{"formula": "gamma-iron", "case": "under uniaxial strain of -1.5% in the [110] direction", "xc": "MS-B86bl", "atomic volume [Å3/atom]": 12.0, "experiment": "unstrained Fe (Fm-3m): volume = 11.89 Å³/atom (diffraction)"}
{"formula": "USnO4", "sg": "I41/amd", "xc": "DFT-PBEsol", "lowest optical-branch frequency at the BZ center (negative for an imaginary mode) [cm-1]": -87.27}
{"formula": "Al4Cu4NiCo", "sg": "Cm", "case": "at 4.5 GPa", "xc": "CHGNet 0.3.0 (machine-learned potential)", "atomic volume [Å3/atom]": 12.8}
{"formula": "Zn3AuCa", "sg": "I4mm", "xc": "PET-OMat-S (machine-learned potential)", "elastic stiffness constant C44 [GPa]": 18.80, "Poisson's ratio from the Hill-averaged bulk and shear moduli": 0.401, "longitudinal sound speed in the polycrystalline material [km s⁻¹]": 3.242, "isotropic aggregate V_S [km s⁻¹]": 1.320, "Debye temperature (elastic) [K]": 163.9}
{"formula": "RhZn2Ga", "sg": "P21/m", "case": "-0.5% biaxial strain in the (001) plane", "xc": "DFT-r2SCAN", "theoretical bandgap [eV]": 0.00}
{"formula": "VAg2NaS3Se", "sg": "Cm", "xc": "DFT-r2SCAN", "Debye temperature (elastic) [K]": 127.1}
{"formula": "krypton (Kr)", "sg": "P63/mmc", "case": "at 8 GPa", "xc": "r2SCAN+D3(BJ)", "atomic volume [Å3/atom]": 28.5}
{"formula": "Li4NCl", "sg": "R-3m", "xc": "PET-OMat-S+D3(BJ) (machine-learned potential)", "atomic volume [Å3/atom]": 11.7}
{"formula": "Cd2Ag5", "sg": "P-1", "xc": "PET-MAD-S 1.6 (machine-learned potential)", "bulk modulus B [GPa]": 76}
{"formula": "TaCo2", "sg": "Fd-3m", "case": "-1.5% uniaxial strain along [111]", "xc": "SevenNet-l3i5 (machine-learned potential)", "atomic volume [Å3/atom]": 12.6, "experiment": "unstrained TaCo2 (Fd-3m): volume = 12.59 Å³/atom (diffraction)"}
{"formula": "WFeO4Cl", "sg": "Pmmn", "case": "parallel spins", "xc": "rMS-RPBEl", "theoretical bandgap [eV]": 1.30}
{"formula": "Ga2Al2BaO7", "sg": "P63/m", "case": "at 6 GPa", "xc": "HSE06+BSE", "refractive index at 589 nm including excitonic effects": 1.869}